Simulation summary

Task: estimate the LDA result for Hf₂GeO₆ (Immm, orthorhombic).
Answer: calculated direct gap Eg,dir 0.952 eV

Task: estimate the HSE06@PBE result for WMoSe2Te2 (P3m1) (+4.5% shear strain between [11-20] and [0001]).
Answer: calculated direct gap Eg,dir 1.762 eV

Q: What does HSE give for monoclinic Ga₂S₃?
A: The calculated direct gap Eg,dir is 3.023 eV.
As measured, it has a band gap of 3.05 eV (monoclinic, single crystal, 300 K, thermoreflectance).

Q: What does LDA give for ordered W₀.₅Mo₀.₅O₃ (P4mm, tetragonal) (+2% biaxial strain in the (001) plane) (remark: doubtful: the gap is so narrow that the bands may be crossed or inverted)?
A: The calculated direct gap Eg,dir is 0.124 eV.